Calculated properties

DFT (r2SCAN) run on Cd4OS3 (Pmn2_1), (120) surface plane finished: surface energy = 0.47 J/m²
a calculation of Ce³⁺'s light (PBEsol ΔSCF and a learned potential's force constants) run on Na2Ca3Cl8 (R-3m) finished: width of each of Ce³⁺'s two emission bands at 300 K = 157 meV